Computed values

Task: estimate the rVV10 result for Ni2CuTe2S4 in Cm.
Answer: mean atomic volume 18.7 Å3/atom

Q: What does PBEsol+DMFT give for a freestanding sheet of Co3NiO8 in R-3m (2 layers thick)?
A: The largest paramagnetic-state d-shell local moment at long times is 0.706 Bohr magnetons, the highest instantaneous on-site magnetic moment of the d electrons is 1.561 Bohr magnetons and the quasiparticle mass renormalisation is 1.911.

Q: What does hybrid DFT (HSE06) give for the (11-20) surface of SrCuAs in P-6m2 (6.2 Å film)?
A: The computed minimum direct energy gap is 0.489 eV.

Task: estimate the DFT (r2SCAN) result for the (010) face of lithia (Li2O) in Pnma (9.3 Å slab).
Answer: computed VBM–CBM gap 3.02 eV
In the lab, bulk Li2O (Fm-3m) shows a band gap of 8.0 eV.

Q: What does DFT (r2SCAN) give for a (110)-oriented MnCo5Ga4 surface in P4/mmm (8.0 Å slab) (remark: doubtful)?
A: The mean NN distance is 2.439 Å, the distance between the top and bottom atomic planes of the slab is 6.465 Å and the shortest interatomic distance is 2.409 Å.

Task: estimate the DFT (LDA) result for a Fe atom occupying a Ru lattice site (FeRu) in fcc ruthenium monohydride (1 of 16 replaced).
Answer: electronic density of states near the Fermi level (within about 0.4 eV) 0.618 states/eV per atom, DOS spin polarization near EF 1.50 %, total spin magnetic moment of the cell 2.05 Bohr magnetons and maximum atom-resolved spin moment 1.946 Bohr magnetons

Q: What does optPBE-vdW give for Li2PbGeSe4 in I-42m (remark: doubtful: it includes the strain energy of another functional's geometry)?
A: The ΔEf is -0.76 eV per atom.

Q: What does r2SCAN+D3(BJ)-ATM give for the (11-20) surface of SrAl2As2 in P63/mmc (8.0 Å film)?
A: The computed VBM–CBM gap is 0.43 eV.

Q: What does DFT (LDA) give for a neutral Al-on-Y antisite (AlY) (next to 5 Al, 6 Y and 4 Zn) in Y3Zn2Al3 in Cmcm (calculated in a cell of 48 atoms)?
A: The electronic density of states near the Fermi level (within about 0.4 eV) is 0.647 states/eV per atom.

Q: What does B1WC give for ordered Cd0.5Zn0.5Te in P3m1?
A: The computed VBM–CBM gap is 1.72 eV.

Task: estimate the DFT-PBEsol result for a neutral Te-on-Sn antisite in AgCuSnTe3 in P21/m (24-atom cell).
Answer: electronic density of states near the Fermi level (within about 0.4 eV) 0.461 states/eV per atom

Task: estimate the SCAN result for TaNiSi in F-43m.
Answer: electronic density of states near the Fermi level (within about 0.4 eV) 0.698 states/eV per atom

Q: What does BLYP give for the (001) surface of PuSb in Fm-3m (12.3 Å film) (remark: doubtful: it includes the strain energy of another functional's geometry)?
A: The surface formation energy is 0.37 J/m^2.

Q: What does DFT (r2SCAN) give for a neutral Rh-on-Sc antisite (14-fold site) in Sc6RhTe2 in P31m (27-atom cell, from the pure elements)?
A: The formation energy E_f is 0.09 eV.

Task: estimate the OFR2 result for a neutral Ir-on-Al antisite (IrAl) in Mg2IrAl3 in P6_3/mmc (calculated in a cell of 36 atoms).
Answer: electronic density of states near the Fermi level (within about 0.4 eV) 0.398 states/eV per atom

Q: What does hybrid DFT (HSE06) give for a (11-20)-oriented ordered Cd0.5Hg0.5S surface in P3m1 (6.2 Å slab)?
A: The computed VBM–CBM gap is 2.59 eV.

Task: estimate the DFT (r2SCAN) result for Au5Ni4 in I4/mmm.
Answer: magnetic moment 0.24 μ_B/atom

Task: estimate the BEEF-vdW result for a (010)-oriented Au3In5Sb surface in Imm2 (20.9 Å slab).
Answer: surface formation energy 0.45 J/m^2

Task: estimate the DFT-PBEsol result for Fr4ZrTe4 in Fmm2.
Answer: computed VBM–CBM gap 2.05 eV

Task: estimate the DFT (r2SCAN) result for CrIrAl2 in Fm-3m.
Answer: lowest optical-branch frequency at the BZ center (negative for an imaginary mode) 175.3 cm^-1

Q: What does DFT-PBEsol give for Pd6AuIn8 in R-3?
A: The mean atomic volume is 19.4 Å3/atom.

Q: What does hybrid DFT (HSE06) give for an As atom occupying a Sb lattice site (AsSb) in LaSn2Sb in P4/mmm (1 of 8 replaced)?
A: The electronic density of states near the Fermi level (within about 0.4 eV) is 0.492 states/eV per atom.

Q: What does DFT-PBEsol give for a (10-10)-oriented CaPt2 surface in P6_3/mmc (13.9 Å slab)?
A: The surface formation energy is 1.41 J/m^2.

Task: estimate the hybrid DFT (HSE06) result for the (110) face of cobalt(II) chromate (CoCrO4) in Cmcm (8.9 Å slab).
Answer: surface formation energy 1.54 J/m^2